Task: estimate the MACE-MPA-0 (machine-learned potential) result for a neutral missing Ga atom (V_{Ga}) (6-fold site) in Y3Cu2Ga9 (space group C2/m, monoclinic) (28-atom cell, from the pure elements).
Answer: formation enthalpy 0.89 eV

Q: What does HSE12 give for AuSbS2 (space group P-1, triclinic)?
A: The computed Eg (direct) is 2.400 eV.

Task: estimate the r2SCAN result for a neutral missing Bi atom (V_{Bi}) in Zr6GaBi2 (space group P-62m, hexagonal) (27-atom cell).
Answer: average outward movement of the atoms coordinating the defect site -0.038 Å and maximum host-atom displacement 0.168 Å

Task: estimate the HSE06 result for the (0001) surface plane of La4Zn2In (space group R-3m, rhombohedral) (8.4 Å film).
Answer: DOS near EF (about ±0.2 eV) 1.211 states/eV per atom

Task: estimate the DD-r²SCANH result for NaO (sodium peroxide) (space group P4_2/mnm, tetragonal).
Answer: computed VBM–CBM gap 6.60 eV

Q: What does PET-OMat-S (machine-learned potential) give for BaAu2Al3 (space group C2/m)?
A: The lowest zone-center optical phonon frequency (negative if imaginary) is 38.65 cm⁻¹.

Task: estimate the PBEsol result for Mn4Co3Ni (space group P4/mmm, tetragonal).
Answer: lowest zone-center optical phonon frequency (negative if imaginary) 111.9 cm⁻¹

Q: What does MACE-MPA-0 (machine-learned potential) give for LiAlO2 (space group I41/amd)?
A: The heat of formation is -2.81 eV per atom.
As measured, LiAlO2 (P41212) has a formation enthalpy of -1190 kJ/mol, or -3.08 eV/atom (298 K, Kubaschewski's thermochemical tables).

Q: What does LDA give for a 2D form of CaTlBr3 (space group P2_1/m, monoclinic) (1 layer)?
A: The electron band mass is 1.24 mₑ.

Q: What does r²SCAN+rVV10 give for Sn2PtSe6 (space group C2/m, monoclinic)?
A: The heat of formation is -0.46 eV per atom.

Task: estimate the r²SCAN+D3(BJ) result for an As-for-S substitution (As_{S}) (site 2 of 5) in NbW2S5Te (space group Cm, monoclinic) (10% As).
Answer: unit cell dimension a 12.72 Å, cell parameter along the b axis 3.304 Å, lattice constant c 10.04 Å, average bond length at the dopant site (3 nearest neighbors) 2.567 Å and change in cell volume per atom 0.402 %

Task: estimate the r²SCAN+SOC result for Ba2Sr3InGa5 (space group P-6m2, hexagonal).
Answer: DOS near EF (about ±0.4 eV) 0.548 states/eV per atom

Q: What does PBEsol give for the (11-20) surface of CoNi2InSb (space group P-6m2) (8.2 Å film)?
A: The γ_surf is 1.35 J m⁻².

Q: What does HSE12s give for a neutral Ga-on-Si antisite in Pt2GaSi (space group P21/m) (32-atom cell)?
A: The DOS near EF (about ±0.4 eV) is 0.182 states/eV per atom.

Q: What does LDA give for the (11-20) surface plane of La2CuSi (space group R3m, rhombohedral) (8.4 Å film)?
A: The work function is 3.26 eV.

Q: What does revTPSS give for the (11-20) surface plane of In2Al3P5 (space group R3m, rhombohedral) (6.0 Å film)?
A: The electron affinity is 4.86 eV.

Q: What does PBEsol give for La3IrIn3Sn2 (space group P-62m, hexagonal)?
A: The DOS near EF (about ±0.4 eV) is 0.409 states/eV per atom, the Voigt–Reuss–Hill shear modulus is 45.43 GPa, the Young's modulus (Voigt–Reuss–Hill average) is 112.8 GPa, the elastic stiffness coefficient c11 is 119.4 GPa, the elastic stiffness coefficient c12 is 42.60 GPa and the elastic stiffness coefficient c13 is 50.59 GPa.

Q: What does HSE06 give for N substituting for O (site 2 of 2) in LiLa2AuO2Te2 (space group P-4m2) (1 in 8)?
A: The computed largest eigenvalue gap in the neighborhood of the Fermi level is 1.877 eV and the computed E_LUMO − E_HOMO is 0.000 eV.

Task: estimate the HSE06 result for the (010) surface plane of Cd3ZnSe3Te (space group Cm, monoclinic) (4.3 Å film).
Answer: computed Eg (direct) 3.120 eV

Q: What does PBEsol give for a neutral missing Ta atom (V_{Ta}) in TaSi2 (tantalum disilicide) (space group P3_212, trigonal) (27-atom cell)?
A: The DOS near EF (about ±0.4 eV) is 0.293 states/eV per atom.

Task: estimate the rVV10 result for HfTaS2Se2 (space group P3m1, trigonal).
Answer: DOS near EF (about ±0.4 eV) 0.371 states/eV per atom

Q: What does HSE06 give for the (001) surface plane of Bi2O2S (bismuth oxysulfide) (space group Pnnm, orthorhombic) (9.5 Å film)?
A: The computed Eg (direct) is 1.352 eV.

Q: What does r2SCAN give for the (11-20) surface plane of MgCrF6 (space group P312, trigonal) (9.6 Å film)?
A: The electron affinity is 8.70 eV.

Q: What does r2SCAN give for a Ti-for-Al substitution (Ti_{Al}) (site 6 of 6) in Al3PAsSb (space group P1, triclinic) (1 in 24)?
A: The unit cell dimension a is 4.065 Å, the cell parameter along the b axis is 7.120 Å, the lattice constant c is 10.83 Å, the average bond length at the dopant site (4 nearest neighbors) is 2.608 Å and the change in cell volume per atom is 0.303 %.